Computed values

## ZnFeInO4 [Cm, monoclinic]
r2SCAN+U results
remark: the magnetic order is undecided
magnetization M: 0.24 μB per atom

## CuSnO3 [Cc, monoclinic]
r2SCAN+rVV10 results
magnetization M: 0.00 μB per atom

## La2MgSnTe6 [Pm, monoclinic]
r2SCAN+rVV10 results
magnetization M: 0.00 μB per atom

## HfInGa2 [I4/mmm, tetragonal]
r²SCAN results
magnetization M: 0.00 μB per atom

## Tl5PbSi3 [Cmce]
r²SCAN results
magnetization M: 0.00 μB per atom

## Fe2Be13B4 [R-3m, rhombohedral]
r²SCAN results
magnetization M: 0.00 μB per atom

## Heusler Rh2MnGe [Fm-3m]
r²SCAN results
magnetization M: 1.25 μB per atom
experimental value: saturation moment per atom 1.155 μB (saturation magnetisation)

## V5Ru2Pt3 [P21/m]
r²SCAN results
magnetization M: 0.00 μB per atom